Simulation summary

Experiment gives ZnTiO3 (R3c) a = 5.095, c = 13.718 Å (powder X-ray diffraction). Experiment gives ZnTiO3 (R-3) a density of 5.16 g/cm³. At the PBEsol level, LiNbO3-type zinc metatitanate shows a volumetric mass density of 5.253 g cm⁻³, an avg. NN distance rNN of 1.889 Å, a length of lattice vector a of 5.075 Å, a c of 13.71 Å and a mean distance d_avg of the 6 nearest atoms from the Ti site of 1.984 Å. At the r²SCAN level, SnGeScSb3Te8 in Pm shows a volumetric mass density of 5.992 g cm⁻³, an avg. NN distance rNN of 2.924 Å, a length of lattice vector a of 7.391 Å, a b-axis lattice constant of 4.271 Å, a c of 14.47 Å and a lattice parameter β (conventional cell) of 100.3 °.